* monoclinic Co₂RuPd in #11: PET-OMat-S (machine-learned potential) volume 13 Å³/atom
* rhombohedral MgSnH₆ in #148: SevenNet-0 (machine-learned potential) volume 12 Å³/atom
* Cu3CS4 in I-42m, -0.5% uniaxial strain along [001]: DFT-r2SCAN volume 15 Å³/atom
* orthorhombic GdY₃Cu₂O₈ in #38, -2% [010] uniaxial strain: CHGNet 0.3.0 (machine-learned potential) volume 13 Å³/atom
* hexagonal ordered Mg₀.₅Zn₀.₅Se in #187: DFT (LDA) volume 22 Å³/atom
* rhombohedral Cu₂NiSn in #160, at a pressure of 7.5 GPa: DFT-PBEsol volume 13 Å³/atom; vs lab value: Cu2NiSn (Fm-3m) at ambient pressure: volume 13.26 Å³/atom (diffraction)
* MnSTe in F-43m: LAK volume 20 Å³/atom
* monoclinic ordered Sr₀.₅Ca₀.₅Mg₂O₃ in #12: DFT-PBEsol volume 12 Å³/atom
* orthorhombic La₄PdAg₃ in #25, biaxially strained by -1.5% in the (001) plane: SevenNet-l3i5 (machine-learned potential) volume 28 Å³/atom
* monoclinic C₂₂I₁₄ in #12: r2SCAN+rVV10 volume 24 Å³/atom
* monoclinic SnF₄ in #15: PET-OMAD-S+D3(BJ) (machine-learned potential) volume 12 Å³/atom; vs lab value: SnF4 (I4/mmm): volume 13.01 Å³/atom (diffraction)
* cubic RhCo₂ in #227: DFT-PBEsol volume 12 Å³/atom
* tetragonal HgGeBi₂ in #122, -1.6% [110] uniaxial strain: DFT-PBEsol volume 34 Å³/atom
* tetragonal Mn₇Pd₉ in #139, at a pressure of 12 GPa: DFT-PBEsol (remark: not the ground state) volume 13 Å³/atom
* Ga5P3As2 in C2, -1% biaxial strain in the (010) plane: DFT-r2SCAN volume 21 Å³/atom
* orthorhombic Fe₂MnNiGe₈ in #71: DFT-r2SCAN (remark: doubtful) volume 17 Å³/atom
* tetragonal NaGaGeSe₄ in #82: DFT-PBEsol volume 27 Å³/atom
* hexagonal Zr₅Al₃C in #193: PET-OMAD-S (machine-learned potential) volume 18 Å³/atom
* hexagonal KSnAs in #186: DFT (LDA) volume 29 Å³/atom; vs lab value: volume 31.13 Å³/atom (diffraction)
* trigonal FeSb₂O₆ in #162, P3̄1m chemical order, 33% hetero-pairs: DFT-PBEsol (remark: doubtful) volume 12 Å³/atom
* TiRhPdGa in F-43m: OFR2 volume 14 Å³/atom
* orthorhombic Cu₂GeS₃ in #44, at a pressure of 2.5 GPa: DFT-PBEsol volume 18 Å³/atom
* rhombohedral HfCuF₆ in #148: SevenNet-0 (machine-learned potential) volume 15 Å³/atom
* tetragonal Zr₃HfCN₃ in #123: rVV10 volume 12 Å³/atom
* monoclinic Hf₂NbVO₈F₂ in #8: PET-OMAD-S (machine-learned potential) volume 17 Å³/atom
* orthorhombic Cu₂CdGeSe₂Te₂ in #42, -2.4% [100] uniaxial strain: DFT-PBEsol volume 25 Å³/atom
* Pd3Cu2In2 in R-3m, +1% biaxial strain in the (0001) plane: HSEsol volume 16 Å³/atom
* monoclinic Sr₂P₂O₂Se₃ in #12: MACE-MPA-0 (machine-learned potential) volume 22 Å³/atom
* tetragonal U₃Si in #140, biaxially strained by +0.8% in the (100) plane: DFT-PBEsol volume 19 Å³/atom; vs lab value: unstrained U3Si (I4/mcm): volume 19.77 Å³/atom (diffraction)
* orthorhombic Ti₇CoCu₈ in #25, -1.5% [001] uniaxial strain: EAM (force field) volume 14 Å³/atom
* Sn6Ge5C in P3m1: DFT-PBEsol volume 26 Å³/atom
* monoclinic La₂ScInO₆ in #14, at a pressure of 6 GPa: DFT-HSE06 volume 13 Å³/atom